| crystal | symmetry | experimental value | theory | volume [Å³/atom] |
|---|---|---|---|---|
| LaSCl | P21/c | LaSCl (Pbcm): volume = 28.01 Å³/atom (diffraction) | r²SCAN | 29.0 |
| CsBaPdS7 | Cm | - | r2SCAN+rVV10 | 26.8 |
| Ca2Sn | Pnma | - | r²SCAN | 31.9 |
| CuCd2AlSe4 | I-42m | - | r2SCANh | 24.9 |